DFT results

Within optB88-vdW, SiCN₂ (Pmn2₁) is found to have an atomic volume of 9 A^3/atom.
Within PBEsol+DMFT, Ni₅Al₃ (Cmmm) (+2% biaxial strain parallel to (100), zero out-of-plane strain) is found to have a largest persistent d-electron local moment in the paramagnet of 0.071 Bohr magnetons, a largest instantaneous d-electron local moment of 1.000 Bohr magnetons and a quasiparticle mass enhancement of 1.332.
Within r2SCAN+D3(BJ), Pt4SSe7 (P3m1) is found to have a cell parameter a of 3.705 Å, a cell length c of 20.91 Å, a density of 9.117 g/cc and an avg. NN distance r_NN of 2.495 Å.
Experiment gives CIN (R3m) at ambient pressure a highest zone-centre phonon of 2172 cm⁻¹ (78 K, Raman). CIN (R3m) (at 1 GPa) was studied in rVV10 (remark: without LO-TO splitting), where its highest-frequency Γ mode without LO–TO splitting equals 2143 cm-1.
RuAgZnSn (F4̄3m) (constrained to the RuRhZnSn lattice) was studied in MACE-MPA-0 (machine-learned potential) (remark: without LO-TO splitting), where its highest-frequency Γ mode without LO–TO splitting equals 192 cm-1.
Within DFT-PBEsol, RbLi₂Bi (R3m) is found to have an atomic volume of 33 A^3/atom.
Within DFT-PBEsol, Ti₂Pt₂InBi (I4̄2d) (remark: doubtful) is found to have a total (electronic + ionic) dielectric constant of 29.
Within DFT-PBEsol, Ag₅Ge (Amm2) is found to have a cell parameter a of 4.678 Å, a cell length c of 4.989 Å, a density of 10.14 g/cc, an avg. NN distance r_NN of 2.849 Å and an average nearest-neighbor distance around Ge (CN = 12) of 2.865 Å.
Within DFT-PBEsol, hexagonal ZrO (+1.8% shear deformation between [0001] and [11̄00]) is found to have a density of states N(E) averaged over approximately E_F ± 0.2 eV of 0.053 states/eV per atom, a ΔE vs. the undeformed cell of 1.810 meV atom⁻¹ and a shear stress τ of 2.551 GPa.
Within DFT-r2SCAN, Ga₆As₅Sb (Pmm2) (remark: without LO-TO splitting) is found to have a highest-frequency Γ mode without LO–TO splitting of 270 cm-1.
AgSb₃ (P4/mmm) was studied in DFT-HSE06 (remark: doubtful: it relaxed to a cell whose proportions differ from the given one's by over 8%), where its E_form equals 0.2 eV/atom.
Within MACE-MPA-0 (machine-learned potential), BaAg₂ (P6/mmm) is found to have a bulk elastic modulus of 29 GPa.
Within DFT-r2SCAN, NiAl₂ (Fm3̄m) is found to have an atomic volume of 15 A^3/atom.
ScPt₂Zn (P4/mmm) was studied in DFT-r2SCAN (remark: doubtful), where its ρλ along the c-axis equals 51.61 10⁻¹⁶ Ω m².
Experiment gives unstrained Ta3Sn (A15, Pm-3n) a band gap of 0 eV (a metal, no gap). Within vdW-DF3-opt1, Ta₃Sn (Pm3̄n) (-3.6% biaxial strain parallel to (001), zero out-of-plane strain) is found to have a calculated E_g of 0.0 eV.
TiRu2AgAl2 (Cmmm) (on the lattice of TiRu2RhAl2) was studied in DFT-HSE06, where its density of states N(E) averaged over approximately E_F ± 0.2 eV equals 0.416 states/eV per atom.
Within DFT-HSE06, NbVW (I4mm) is found to have a frequency of the lowest Γ-point optical mode (negative values denote imaginary frequencies) of 175.8 cm-1.
Within TPSS, Ag3BiSe4 (P-43m) is found to have a density of states N(E) averaged over approximately E_F ± 0.2 eV of 0.653 states/eV per atom.
Within DFT-HSE06, Zr₂RuIn (P4/mmm) (at 16 GPa) is found to have a frequency of the lowest Γ-point optical mode (negative values denote imaginary frequencies) of 93.30 cm-1.
Within DFT-PBEsol, Zn2SiO4 (I-42m) (at 6 GPa) is found to have a frequency of the lowest Γ-point optical mode (negative values denote imaginary frequencies) of 143.0 cm-1, a mean phonon thermal conductivity κ_ph at a temperature of 300 K of 14.36 W/(m K), a lattice contribution to the thermal conductivity normal to the c axis at 300 K of 11.97 W/(m K), a c-axis lattice thermal conductivity at 300 K of 19.14 W/(m K) and an orientation-averaged phonon thermal conductivity at 300 K for isotopically pure material of 14.90 W/(m K).
Within M05, Mg2GaPN4 (Pmn21) (-0.8% biaxial strain in the (001) plane) is found to have a calculated E_g of 5.4 eV.
Within SOGGA, CsKIn₂Pb₂ (P4mm) (+2.25% shear deformation between [100] and [001]) is found to have a ΔE vs. the undeformed cell of 0.322 meV atom⁻¹ and a shear stress τ of 0.123 GPa.
K2SnBr4 (C2/m) was studied in optPBE-vdW (remark: doubtful: it relaxed to a cell whose proportions differ from the given one's by over 8%; without LO-TO splitting), where its highest-frequency Γ mode without LO–TO splitting equals 134 cm-1.
Within DFT-PBEsol, Ag₂CdGeTe₃Se (Cm) is found to have an E_form of -0.1 eV/atom.
Within DFT-PBEsol, Lu2AlGaW2O12 (P-3) is found to have a total (electronic + ionic) dielectric constant of 15.
Within PET-OMAD-S (machine-learned potential), SrCu₅ (F4̄3m) (constrained to the SrAu₅ lattice) is found to have a frequency of the lowest Γ-point optical mode (negative values denote imaginary frequencies) of -56.50 cm-1.
tetragonal AgInSe₂ (+0.5% biaxial strain parallel to (110)) was studied in DFT-PBEsol, where its ΔE vs. the undeformed cell equals 0.322 meV atom⁻¹ and its direction-averaged in-plane stress σ_ip (positive for tension) equals 0.377 GPa.
SbN₂F₅ (Immm) was studied in TASK (remark: doubtful), where its harmonic mean of the directional hole effective masses equals 6.146 m₀.
Within DFT-PBEsol, In₂Al₄P₅Sb (P3m1) is found to have a shear modulus (VRH average) of 35.97 GPa, a VRH-averaged elastic modulus E of 92.50 GPa, an elastic stiffness coefficient c11 of 126.1 GPa, an elastic stiffness coefficient c12 of 47.56 GPa and an elastic stiffness coefficient c13 of 39.80 GPa.
Within WC, RbNaCdF6 (P312) (remark: doubtful: a missing or small moment may come from starting with too little spin, or none) is found to have an E_form of -1.9 eV/atom.
Within PET-OMat-S (machine-learned potential), Ta₂Ti₃CN₄ (P6̄m2) is found to have a frequency of the lowest Γ-point optical mode (negative values denote imaginary frequencies) of 87.86 cm-1.
TaNiCuZn (F4̄3m) was studied in DFT-PBEsol, where its elastic stiffness coefficient c44 equals 105.2 GPa, its Drude plasma energy ħω_p averaged over directions equals 3.271 eV, its direction-averaged ρλ equals 18.18 10⁻¹⁶ Ω m² and its polycrystalline Poisson's ratio ν (Hill average) equals 0.369.